Simulation summary

AgCuSb2 (Pm, No. 6) by PET-OMat-S (machine-learned potential) → cell volume per atom 21.1 Å³ per atom
As4Hf2NiPd3Zr (Cm, No. 8) by DFT (r2SCAN) → cell volume per atom 19.4 Å³ per atom
PbS2SeSn2 (Cmc21, No. 36) by DFT (PBEsol) → cell volume per atom 26.0 Å³ per atom
CuHf6Te2 (P-62m, No. 189) by DFT (r2SCAN) → cell volume per atom 20.6 Å³ per atom
IrNbTaTi (F-43m, No. 216) by DFT (PBEsol) → cell volume per atom 15.8 Å³ per atom
MoPt (P4/mmm, No. 123) by BEEF-vdW → cell volume per atom 15.6 Å³ per atom
CoGe3La (I4mm, No. 107) by DFT (r2SCAN) → cell volume per atom 18.6 Å³ per atom; vs measured: volume = 18.67 Å³/atom (diffraction)
As2CdLi2Mg (P-4m2, No. 115) by PET-MAD-S 1.6 (machine-learned potential) → cell volume per atom 20.0 Å³ per atom
Co2Fe3Mn (Cmmm, No. 65) by PET-OMat-S (machine-learned potential) → cell volume per atom 11.5 Å³ per atom
N5NbTi4 (Fmmm, No. 69) by DFT (PBEsol) → cell volume per atom 9.6 Å³ per atom
C2CdN2S2 (C2/c, No. 15) by PET-MAD-S 1.6 (machine-learned potential) → cell volume per atom 19.1 Å³ per atom
AgCd2Cu3I8 (C2, No. 5) by PET-OMat-S (machine-learned potential) → cell volume per atom 35.6 Å³ per atom
HfLi2Pb2Rh2Ti (P-4m2, No. 115) by DFT (PBEsol) → cell volume per atom 16.3 Å³ per atom
FeGa2Ir2PdTi2 (P-4m2, No. 115) by DFT (r2SCAN) → cell volume per atom 13.9 Å³ per atom
CdHg2Mg2S4Se (Imm2, No. 44) by DFT (PBEsol) → cell volume per atom 19.8 Å³ per atom
AgTaN2 (I-42d) by PET-OMAD-S (machine-learned potential) → cell volume per atom 14.4 Å³ per atom